Calculated properties

HSEsol predicts that Ti2HfSi6 (C222) has an average DOS within approximately ±0.2 eV of the Fermi level of 0.308 states/eV per atom.
r²SCAN predicts that Ta2CdC (P63/mmc) has an average DOS within approximately ±0.2 eV of the Fermi level of 0.278 states/eV per atom.
LAK gives Sc4InB2S (P-6m2) an average DOS within approximately ±0.2 eV of the Fermi level of 0.608 states/eV per atom.
GGA-PBEsol gives Cd2GeSiBi4 (I-4) an average DOS within approximately ±0.2 eV of the Fermi level of 0.093 states/eV per atom, a Voigt–Reuss–Hill shear modulus of 14.16 GPa, a VRH Young's modulus of 38.09 GPa, a C11 of 54.38 GPa, a C12 of 35.36 GPa and a C13 of 34.69 GPa.
GGA-PBEsol gives RuHf2Mg3 (P4/mmm) an average DOS within approximately ±0.2 eV of the Fermi level of 0.883 states/eV per atom, a direction-averaged Drude plasma frequency of 4.065 eV, an in-plane Drude plasma frequency of 4.593 eV, an unscreened plasma frequency along c of 2.715 eV, a ρ × λ (directional average) of 11.31 10⁻¹⁶ Ω m² and an in-plane ρ0 × λ (⊥ c) of 8.999 10⁻¹⁶ Ω m².
vdW-DF3-opt2 predicts that Cu2ZrHf (P4mm) has an average DOS within approximately ±0.2 eV of the Fermi level of 0.565 states/eV per atom and an average Fermi velocity of 4.762 10⁵ m/s.
HISS predicts that LiAu3 (P4/mmm) has an average DOS within approximately ±0.2 eV of the Fermi level of 0.198 states/eV per atom.
r2SCAN+SOC predicts that RuPtO4 (Cmmm) (+2.4% biaxial strain in the (001) plane) has an average DOS within approximately ±0.2 eV of the Fermi level of 0.540 states/eV per atom, a strain energy per atom of 15.14 meV per atom and an average of the two in-plane principal stresses (tension taken as positive) of 9.132 GPa.
SG4 gives GaZn3O4 (I-42m) an average DOS within approximately ±0.2 eV of the Fermi level of 0.102 states/eV per atom.
BEEF-vdW gives Al2Co3Si (P4/mmm) an average DOS within approximately ±0.2 eV of the Fermi level of 0.405 states/eV per atom, a spin polarisation in the vicinity of the Fermi level of 47.56 % and a highest spin magnetic moment among all atomic sites of 0.552 μB.
AM05 predicts that Au2TeS (Cmc2_1) (remark: doubtful: it relaxed to a cell whose proportions differ from the given one's by over 8%) has an average DOS within approximately ±0.2 eV of the Fermi level of 0.270 states/eV per atom.
WC gives PtIr5 (Cmmm) (+2% biaxial strain in the (001) plane) an average DOS within approximately ±0.2 eV of the Fermi level of 1.057 states/eV per atom.
HSEsol+SOC gives Pd2AuZn6 (P-62m) an average DOS within approximately ±0.2 eV of the Fermi level of 0.247 states/eV per atom.
r²SCAN predicts that NbZrSb (I4/mmm) (+1% biaxial strain in the (100) plane) has an average DOS within approximately ±0.2 eV of the Fermi level of 0.549 states/eV per atom, a strain energy per atom of 1.816 meV per atom and an average of the two in-plane principal stresses (tension taken as positive) of 1.281 GPa.
GGA-PBEsol predicts that CuInSe2 (copper indium selenide) (R3m) has an average DOS within approximately ±0.2 eV of the Fermi level of 0.129 states/eV per atom, a Voigt–Reuss–Hill shear modulus of 19.21 GPa, a VRH Young's modulus of 52.03 GPa, a C11 of 94.16 GPa, a C12 of 51.83 GPa and a C13 of 35.44 GPa. In experiments on CuInSe2 (I-42d), the shear modulus is 21.81 GPa (polycrystal, 295 K, from pulse-echo speeds of sound) and the Young's modulus is 58.94 GPa (polycrystal, 295 K, from pulse-echo speeds of sound).
GGA-PBEsol gives VMoHfN3 (Imm2) an average DOS within approximately ±0.2 eV of the Fermi level of 0.572 states/eV per atom.
LDA gives vanadium aluminium carbide MAX phase an average DOS within approximately ±0.2 eV of the Fermi level of 0.557 states/eV per atom.
r²SCAN predicts that CdAuAgMgCa (C222_1) has an average DOS within approximately ±0.2 eV of the Fermi level of 0.466 states/eV per atom.
HSE gives Zr3Sb2 (R-3m) an average DOS within approximately ±0.2 eV of the Fermi level of 0.685 states/eV per atom.
HSE gives W2NbC2Si (Amm2) an average DOS within approximately ±0.2 eV of the Fermi level of 0.336 states/eV per atom.
BEEF-vdW gives Ga2Cu2ZrY (P-6m2) an average DOS within approximately ±0.2 eV of the Fermi level of 0.746 states/eV per atom.
r²SCAN predicts that Al2NiAuTi2 (P-6m2) has an average DOS within approximately ±0.2 eV of the Fermi level of 0.875 states/eV per atom, a direction-averaged Drude plasma frequency of 4.399 eV, an in-plane Drude plasma frequency of 2.716 eV, an unscreened plasma frequency along c of 6.580 eV, a ρ × λ (directional average) of 9.580 10⁻¹⁶ Ω m² and an in-plane ρ0 × λ (⊥ c) of 24.29 10⁻¹⁶ Ω m².
SCAN+rVV10 gives CuPtSr2 (R3m) an average DOS within approximately ±0.2 eV of the Fermi level of 0.692 states/eV per atom and an average Fermi velocity of 4.306 10⁵ m/s.
LDA predicts that Ga3RuCaLi (R3m) (+1.5% biaxial strain in the (0001) plane) has an average DOS within approximately ±0.2 eV of the Fermi level of 0.645 states/eV per atom.